First-principles data

Task: estimate the HSE06 result for KCuO in Cmcm, orthorhombic.
Answer: calculated direct gap E$_{g}$^dir 2.39 eV

Task: estimate the r2SCAN+rVV10 result for Ne$_{2}$Tl$_{2}$Ca$_{7}$O$_{8}$ in P$\bar{3}$m1, trigonal.
Answer: ρ 4.67 g/cm3 and cohesive energy 4.79 eV per atom

Task: estimate the r²SCAN result for BaPd$_{4}$As$_{4}$ in I422, tetragonal.
Answer: calculated band gap 0.00 eV

As measured, PbF4 (I4/mmm) has a volume of 14.48 Å³/atom (diffraction).
Q: What does PBE give for PbF$_{4}$ in I4/mmm, tetragonal?
A: The atomic volume is 17.1 Å^3/atom.

Q: What does r²SCAN give for Fe$_{3}$Zn in Pm$\bar{3}$m, cubic?
A: The E$_{f}$ is 0.01 eV per atom.

Q: What does r2SCAN+rVV10 give for NiI in F-43m?
A: The net magnetic moment μ is 0.43 Bohr magnetons per atom.

Task: estimate the r2SCAN+rVV10 result for VI2Br in Cmcm.
Answer: ρ 4.87 g/cm3, energy above the convex hull of competing phases 19 meV atom⁻¹, cohesive energy 3.17 eV per atom and total DOS at the Fermi energy 0.25 per eV per atom

Task: estimate the r²SCAN result for CrSi2-type WAl$_{2}$ in P6$_{2}$22, hexagonal.
Answer: E$_{f}$ -0.02 eV per atom

Q: What does r²SCAN give for AgPbCuMn$_{2}$Te$_{4}$ in Fmm2, orthorhombic?
A: The ρ is 5.89 g/cm3 and the cohesive energy is 3.10 eV per atom.

Q: What does r2SCAN+rVV10 give for Hf2Te3 in R-3?
A: The ρ is 8.91 g/cm3, the energy above the convex hull of competing phases is 11 meV atom⁻¹, the cohesive energy is 5.08 eV per atom and the total DOS at the Fermi energy is 0.37 per eV per atom.

Task: estimate the HSE06 with spin-orbit coupling result for SnGeTe2 in R3m.
Answer: calculated band gap 0.39 eV

Task: estimate the r2SCAN+U result for Na$_{4}$FeO$_{5}$ in C2/m, monoclinic.
Answer: calculated band gap 0.07 eV

Q: What does r²SCAN give for OsSeS in Pca2$_{1}$, orthorhombic?
A: The E$_{f}$ is -0.36 eV per atom.

Q: What does vdW-DF3-opt2 give for TlBi$_{3}$O$_{4}$Br$_{4}$ in Amm2, orthorhombic?
A: The atomic volume is 21.0 Å^3/atom.

Task: estimate the r2SCAN+U result for Ca$_{2}$MnTaO$_{6}$ in P2$_{1}$/m, monoclinic.
Answer: atomic volume 11.8 Å^3/atom

Q: What does r2SCAN+U give for Fe$_{3}$O$_{3}$(OH)$_{2}$ in P2$_{1}$/m, monoclinic (remark: the magnetic order is undecided)?
A: The net magnetic moment μ is 0.10 Bohr magnetons per atom.